DFT results

compound, symmetry, case, observed, functional, result
GaAl4As5, I-4, -, -, AM05, calculated smallest valence-to-conduction band gap at the same k-point 1.632 eV
mercuric cyanamide, R3̄m, -, -, DFT (r2SCAN), calculated smallest valence-to-conduction band gap at the same k-point 1.257 eV
R-diniobium pentoxide, -, "-3% uniaxial strain along [001], other dimensions held", "unstrained Nb2O5 (orthorhombic, Pbam): band gap 3.5 eV", SG4, calculated smallest valence-to-conduction band gap at the same k-point 2.719 eV
β-Ga2O3, C2/m, +1% uniaxial strain along [010], "unstrained Ga2O3 (β, C2/m): smallest direct gap 4.9 eV (ARPES)", WC, calculated smallest valence-to-conduction band gap at the same k-point 1.974 eV
Ga4Se3S5, P1, "+2.4% biaxial strain in the (001) plane, other dimensions held", -, DD-RSH-CAM, calculated smallest valence-to-conduction band gap at the same k-point 2.231 eV
HgSc₂Se₂Te₂, C2, -, -, evGW0@r2SCAN, calculated smallest valence-to-conduction band gap at the same k-point 2.663 eV
TlCu3S2, P-3m1, -, -, DFT (LDA), calculated smallest valence-to-conduction band gap at the same k-point 0.734 eV
BeCN₂, I4̄m2, +1.5% biaxial strain in the (001) plane, -, DFT (r2SCAN), calculated smallest valence-to-conduction band gap at the same k-point 4.730 eV
TiNH, F4̄3m, -, -, MN15, calculated smallest valence-to-conduction band gap at the same k-point 2.918 eV
chalcopyrite cadmium germanium diphosphide, I4̄2d, "-1.5% uniaxial strain along [001], other dimensions held", "unstrained CdGeP2 (chalcopyrite, I-42d): band gap 1.72 eV", DD-RSH-CAM, calculated smallest valence-to-conduction band gap at the same k-point 1.739 eV
BeCu₂GeS₄, I4̄2m, on the lattice of BeCu2SiS4, -, HSE12, calculated smallest valence-to-conduction band gap at the same k-point 2.325 eV
Mg₂HgZn₂Te₅, R3m, at 1 GPa, -, MN12-SX, calculated smallest valence-to-conduction band gap at the same k-point 1.478 eV
RbO, Immm, -, -, DFT (PBEsol), calculated smallest valence-to-conduction band gap at the same k-point 1.922 eV
SrLa₂S₂F₄, I4/mmm, -, -, GW (G0W0 from HSE06), calculated smallest valence-to-conduction band gap at the same k-point 3.633 eV
ringwoodite (dimagnesium silicate), -, -3% uniaxial strain along [111], "unstrained Mg2SiO4 (forsterite, Pnma): band gap 8.7 eV (300 K, normal-incidence specular reflectance)", GAM, calculated smallest valence-to-conduction band gap at the same k-point 5.031 eV
gallium monoarsenide, -, -, band gap 1.4 eV (300 K), hybrid DFT (HSE06), calculated smallest valence-to-conduction band gap at the same k-point 1.275 eV
cadmium hexafluorozirconate, Fm3̄m, at 16 GPa, -, hybrid DFT (HSE06), calculated smallest valence-to-conduction band gap at the same k-point 8.689 eV
BaPdO₃, P6₃/mmc, -, -, vdW-DF-C09, calculated smallest valence-to-conduction band gap at the same k-point 1.539 eV
SnZnSe2, P63mc, -, -, hybrid DFT (HSE06), calculated smallest valence-to-conduction band gap at the same k-point 1.164 eV; orientationally averaged effective hole mass (harmonic average) 0.367 m₀
CsKRb2Mg4P4, I4mm, +2% biaxial strain in the (100) plane, -, DFT (PBEsol), calculated smallest valence-to-conduction band gap at the same k-point 1.465 eV
Ag2SnGeBr6, R3, -4.5% uniaxial strain along [0001], -, hybrid DFT (HSE06), calculated smallest valence-to-conduction band gap at the same k-point 3.706 eV; strain energy Es 2.070 meV per atom; uniaxial tensile stress (negative in compression) -0.441 GPa
Na2LiTlI4, Cmmm, +0.5% biaxial strain in the (010) plane, -, hybrid DFT (HSE06), calculated smallest valence-to-conduction band gap at the same k-point 4.083 eV
magnesium telluride, F4̄3m, -1.2% uniaxial strain along [110], unstrained MgTe (F-43m): band gap 3.6 eV, DFT (PBEsol), calculated smallest valence-to-conduction band gap at the same k-point 2.308 eV
GaSbSSe₃, P1, -, -, PBE0, calculated smallest valence-to-conduction band gap at the same k-point 3.133 eV